Computed values

Formula & Space group & Case & Theory & Remark & Calculated band gap [eV] & expt. \\
\hline
WMoTe4 & P-6m2 & +2% biaxial strain in the (0001) plane & HSE06@PBE & - & 1.00 & - \\
Mo2SeTe3 & P3m1 & - & GW (G0W0 from PBE) & - & 0.81 & - \\
ordered In$_{0.5}$Ga$_{0.5}$Se & I222 & +2% biaxial strain in the (001) plane & PBEsol & - & 0.18 & - \\
t-zirconium oxide & - & - & GW (G0W0 from PBE) & - & 5.56 & band gap 5.8 eV (tetragonal) \\
GeSi3 & R3m & - & rSCAN & - & 0.75 & - \\
BP (boron monophosphide) & R$\bar{3}$m & - & r2SCAN+D3(BJ)+SOC & - & 0.97 & BP (F-43m): band gap 2.0 eV (300 K) \\
intermetallic LaAl$_{6}$ & Pm$\bar{3}$m & - & PBEsol & - & 0.00 & - \\
BaSO$_{3}$ (barium sulphite) & P2$_{1}$/m & - & HSE06@PBE & - & 5.81 & - \\
InGaAsN & R3m & - & PBE & - & 0.00 & - \\
tausonite (strontium titanium oxide) & - & at 4.5 GPa & PBEsol0 & - & 4.02 & SrTiO3 (cubic perovskite, Pm-3m) at ambient pressure: band gap 3.2 eV \\
ordered LiTa$_{0.5}$Nb$_{0.5}$O$_{3}$ & I4mm & +1.5% biaxial strain in the (001) plane, other dimensions held & GW (G0W0 from PBE) & - & 3.42 & - \\
ordered W$_{0.75}$Mo$_{0.25}$Te$_{2}$ & - & atomically thin sheet & PBEsol & - & 1.19 & - \\
sodium lanthanum zirconium oxide (NaLaZr$_{2}$O$_{6}$) & Imm2 & +2% uniaxial strain along [010] & HSE06@PBE & - & 5.73 & - \\
V$_{2}$Hf$_{2}$CN$_{3}$ & C2/m & - & PBE & - & 0.00 & - \\
Se (elemental selenium) & P3$_{1}$21 & - & PBEsol+D3(BJ) & doubtful: the gap is so narrow that the bands may be crossed or inverted & 0.13 & band gap 1.8 eV (hexagonal selenium, quoted experimental value) \\
strontium bismuth niobium oxide (Sr$_{2}$BiNbO$_{6}$) & P4/mmm & - & revPBE & - & 0.00 & - \\
BiSbSTe$_{2}$ & - & atomically thin sheet & GLLB-SC & - & 1.46 & - \\
scandium copper indium oxide (ScCu$_{2}$InO$_{4}$) & P$\bar{3}$m1 & - & r2SCAN0 & - & 3.10 & - \\
ordered Hg$_{0.25}$Zn$_{0.75}$Ba$_{0.5}$Ca$_{0.5}$O$_{2}$ & P4/mmm & +0.8% uniaxial strain along [100] & PBE & - & 0.00 & - \\
Ge$_{2}$CO$_{6}$ & C222 & on the lattice of Si2CO6 & r2SCAN+D3(BJ)-ATM & - & 4.96 & - \\
Mn2CoFe & P4/mmm & - & TPSS & - & 0.00 & - \\
potassium bismuth titanium oxide (KBiTi$_{2}$O$_{6}$) & Pmm2 & on the lattice of KBiZr2O6 & r2SCAN+rVV10 & - & 2.75 & unstrained K0.5Bi0.5TiO3 (alloy, P4mm): optical gap 3.01 eV (ceramic, direct, UV-visible) \\
ordered ScIn$_{0.5}$Al$_{0.5}$O$_{3}$ & P$\bar{6}$m2 & on the lattice of Sc2GaAlO6 & r2SCAN0 & - & 5.70 & - \\
YSc2InN4 & P2/m & -1% uniaxial strain along [001] & PBEsol & - & 0.74 & - \\
ZrMoIr2Si2 & Pmc21 & at 4 GPa & PBEsol & - & 0.00 & - \\
ReMn3Zn4 & P4/mmm & - & PBE & - & 0.00 & - \\
MoNbW$_{2}$Ge$_{2}$Si$_{6}$ & Pm & +2% biaxial strain in the (001) plane, other dimensions held & r2SCAN+rVV10 & - & 0.00 & - \\
LiAlTaP3 & Ama2 & - & LDA & - & 0.00 & - \\
Al$_{3}$P$_{2}$As & P3m1 & -1.6% biaxial strain in the (0001) plane & PW91 & - & 1.22 & - \\
ordered W$_{0.5}$Mo$_{0.5}$SSe & P3m1 & +1% biaxial strain in the (0001) plane & HSE06@PBE & doubtful: the k-points may have missed a band edge, or a crossing of bands & 1.15 & W0.5Mo0.5SSe (alloy, P63/mmc): optical gap 1.74 eV (nanostructure, UV-Vis absorbance) \\
intermetallic Ag$_{6}$GaSn & Pmm2 & +1.5% biaxial strain in the (001) plane & LDA & - & 0.00 & - \\
BaCu2O2 & I41/amd & -4.5% biaxial strain in the (100) plane & r2SCAN & - & 1.30 & - \\